GaAl2B3N6 in Amm2 (at 1 GPa) was studied in DFT-LDA, where its volume equals 11 A^3/atom.
Within PET-MAD-S 1.6+D3(BJ) (machine-learned potential), K2TaNbO6 in P4/mmm (at 2 GPa) is found to have a volume of 13 A^3/atom.
Within GGA-PBEsol, Nb (niobium) is found to have a volume of 17 A^3/atom. Experimentally, it has a volume of 17.98 Å³/atom (diffraction).
CdPbTe2 in P-4m2 was studied in PET-OMAD-S (machine-learned potential), where its volume equals 40 A^3/atom.
Within rVV10, CoSiH3 in Cmcm (at 4 GPa) is found to have a volume of 8 A^3/atom.
LiMgSn in P63/mmc was studied in MACE-MPA-0 (machine-learned potential), where its volume equals 22 A^3/atom.
VW2N3 in R32 (+1.2% biaxial strain in the (0001) plane) was studied in DFT-LDA, where its volume equals 10 A^3/atom.
Within MACE-MPA-0 (machine-learned potential), ZrGeO4 (zirconium germanate) in Pmc21 is found to have a volume of 12 A^3/atom. As measured, ZrGeO4 (I41/a) has a volume of 10.41 Å³/atom (diffraction).
AsGaSe2Te in R3m was studied in PBE+D3(BJ), where its volume equals 24 A^3/atom.
SbAlP2 in P-4m2 was studied in GGA-PBE, where its volume equals 25 A^3/atom.
Within GGA-PBE, Ba2ZnReO6 in Fm-3m is found to have a volume of 14 A^3/atom.
Ta2GaC MAX phase in P63/mmc (+1% uniaxial strain along [0001]) was studied in PET-MAD-S 1.6 (machine-learned potential), where its volume equals 14 A^3/atom.
tetragonal BTO in P4mm (at 8 GPa) was studied in PET-OMAD-S (machine-learned potential), where its volume equals 12 A^3/atom. Experimentally, BaTiO3 (P4mm) at ambient pressure has a volume of 12.86 Å³/atom (diffraction).
Sc2GaN3 in P63/mmc was studied in PET-MAD-S 1.6 (machine-learned potential), where its volume equals 13 A^3/atom.
Within GGA-PBEsol, NaCaSb in P4/nmm is found to have a volume of 34 A^3/atom.
Within GFN1-xTB (tight binding), WTiS3Se in P3m1 (remark: doubtful: it relaxed to a cell whose proportions differ from the given one's by over 8%) is found to have a volume of 17 A^3/atom.
LaScB2S6 in R-3 was studied in GGA-PBEsol, where its volume equals 21 A^3/atom.
Li5NCl2 in R-3m (+1.5% uniaxial strain along [1-100]) was studied in r²SCAN, where its volume equals 14 A^3/atom.
Within GFN1-xTB (tight binding), Co2PtNiSi4 in Pm (at 6 GPa) (remark: doubtful: it relaxed to a cell whose proportions differ from the given one's by over 8%) is found to have a volume of 13 A^3/atom.
Within PET-MAD-S 1.6 (machine-learned potential), Mg2Cd2Te3Se in C2 (-0.5% biaxial strain in the (001) plane) is found to have a volume of 32 A^3/atom.
Within CHGNet 0.3.0 (machine-learned potential), WO3 (tungsten(VI) oxide) in P-421m is found to have a volume of 14 A^3/atom. Experiment gives WO3 (P21/c) a volume of 13.22 Å³/atom (diffraction).
Within r²SCAN+D3(BJ), HCl (hydrogen chloride) in I4mm (remark: doubtful) is found to have a volume of 19 A^3/atom. Measurements on HCl (Cmc21) find a volume of 19.77 Å³/atom (diffraction).
CoPt in Pm-3m was studied in GGA-PBEsol, where its volume equals 13 A^3/atom. In experiments on CoPt (P4/mmm), the volume is 13.34 Å³/atom (diffraction).
NiAl (nickel monoaluminide) in P-6m2 was studied in r²SCAN, where its volume equals 12 A^3/atom. Experimentally, NiAl (Pm-3m) has a volume of 11.96 Å³/atom (diffraction).